DFT results

Measurements on TiO2 (P42/mnm) find a volume of 10.39 Å³/atom (300 K, diffraction). r2SCANh gives rutile titanium dioxide a volume per atom of 10.3 Å³/atom.
Experiment gives AgSc (Pm-3m) a volume of 19.86 Å³/atom (diffraction). rev-vdW-DF2 gives CsCl-type AgSc a volume per atom of 19.7 Å³/atom.
In the lab, Al20V2La (Fd-3m) shows a volume of 16.99 Å³/atom (diffraction). rev-vdW-DF2 gives Al20V2La in Fd-3m, cubic a volume per atom of 16.8 Å³/atom.
In experiments on RuAl (Pm-3m), the volume is 13.39 Å³/atom (diffraction). DFT-PBE predicts that B2 ruthenium aluminide in Pm-3m, cubic has a volume per atom of 13.6 Å³/atom.
Experimentally, Cs2TeBr6 (Fm-3m) has a volume of 35.85 Å³/atom (diffraction). DFT-r2SCAN gives vacancy-ordered double perovskite cesium tellurium bromide a volume per atom of 37.8 Å³/atom.
Experimentally, Ba5In4Te4S7 (Imm2) has a volume of 31.43 Å³/atom (293 K, diffraction). DFT-r2SCAN predicts that Ba5In4Te4S7 in Imm2 has a volume per atom of 32.4 Å³/atom.
vdW-DF-cx predicts that CdSiP2 in I-42d has a volume per atom of 21.1 Å³/atom.
Experimentally, FeK2Ge3Se8 (P21) has a volume of 28.22 Å³/atom (153 K, diffraction). DFT-PBE gives FeK2Ge3Se8 in P21, monoclinic a volume per atom of 30.9 Å³/atom.
In the lab, Bi12GeO20 (I23) shows a volume of 15.82 Å³/atom (diffraction). PBE0 gives Bi12GeO20 in I23 a volume per atom of 16.1 Å³/atom.
Experiment gives BaF2 (Fm-3m) a volume of 19.86 Å³/atom (diffraction). DFT (LDA) gives cubic BaF2 in Fm-3m a volume per atom of 18.4 Å³/atom.
In the lab, TlSe (I4/mcm) shows a volume of 28.02 Å³/atom (diffraction). DFT-r2SCAN predicts that tetragonal thallium monoselenide in I4/mcm, tetragonal has a volume per atom of 29.4 Å³/atom.
In the lab, LiAlO2 (P41212) shows a volume of 10.43 Å³/atom (345 K, diffraction). r2SCAN+D4 gives gamma-lithium aluminum oxide a volume per atom of 10.3 Å³/atom.
In experiments on SrCrO4 (P21/c), the volume is 14.26 Å³/atom (diffraction). PBE+D3 gives SrCrO4 in P21/c a volume per atom of 14.5 Å³/atom.
vdW-DF2 predicts that lithium nitrate (LiNO3) in R-3c, rhombohedral has a volume per atom of 10.0 Å³/atom.
When S (R-3) is measured, the volume is 23.56 Å³/atom (183 K, diffraction). DFT-PBEsol predicts that rhombohedral sulfur in R-3, rhombohedral has a volume per atom of 22.9 Å³/atom.
As measured, TiS2 (P-3m1) has a volume of 19.14 Å³/atom (diffraction). vdW-DF3-opt2 predicts that 1T-titanium disulfide in P-3m1, trigonal has a volume per atom of 18.6 Å³/atom.
DFT-PBE gives B2 AlPd a volume per atom of 14.6 Å³/atom.
When Tl3PS4 (Pnma) is measured, the volume is 26.53 Å³/atom (diffraction). AM05 gives thallium tetrathiophosphate (Tl3PS4) in Pnma, orthorhombic a volume per atom of 27.7 Å³/atom.
DFT-PBE predicts that GaMnNi2 in Fm-3m, cubic has a volume per atom of 12.2 Å³/atom.
rVV10 predicts that In3Ru in P42/mnm, tetragonal has a volume per atom of 23.6 Å³/atom.
optB86b-vdW predicts that Cu2Sc in I4/mmm, tetragonal has a volume per atom of 14.9 Å³/atom.
r2SCAN+D4 gives D03-ordered triiron aluminide a volume per atom of 12.0 Å³/atom.
In the lab, Bi4Si3O12 (I-43d) shows a volume of 14.32 Å³/atom (diffraction). DFT (LDA) gives Bi4Si3O12 in I-43d a volume per atom of 13.8 Å³/atom.
When ZnAs (Pbca) is measured, the volume is 19.46 Å³/atom (100 K, diffraction). DFT-r2SCAN predicts that ZnAs in Pbca has a volume per atom of 19.4 Å³/atom.
r2SCANh predicts that D022 TiAl3 in I4/mmm has a volume per atom of 15.6 Å³/atom.
In experiments on In2BP3O12 (P63/m), the volume is 12.42 Å³/atom (293 K, diffraction). revTPSS predicts that In2BP3O12 in P63/m has a volume per atom of 12.9 Å³/atom.
Measurements on Si2ON2 (Cmc21) find a volume of 11.81 Å³/atom (diffraction). DFT-HSE06 gives disilicon dinitride oxide (Si2ON2) in Cmc21, orthorhombic a volume per atom of 11.9 Å³/atom.
In the lab, GaPtMn (P63/mmc) shows a volume of 15.08 Å³/atom (diffraction). SCAN predicts that hexagonal GaPtMn has a volume per atom of 14.8 Å³/atom.
Experiment gives Fe2Zr (Fd-3m) a volume of 14.83 Å³/atom (diffraction). PBE+D3 gives MgCu2-type Fe2Zr a volume per atom of 14.0 Å³/atom.
When ZrGeTe4 (Cmc21) is measured, the volume is 29.04 Å³/atom (150 K, diffraction). r2SCAN+D4 gives ZrGeTe4 in Cmc21, orthorhombic a volume per atom of 30.4 Å³/atom.
In the lab, BaTiO3 (P4mm) shows a volume of 12.86 Å³/atom (diffraction). r2SCAN+rVV10 predicts that tetragonal BaTiO3 in P4mm has a volume per atom of 12.8 Å³/atom.
As measured, BaFe12O19 (P63/mmc) has a volume of 10.55 Å³/atom (diffraction). PBE+D3 predicts that M-type hexaferrite BaFe12O19 (remark: D3 may have made this false) has a volume per atom of 10.6 Å³/atom.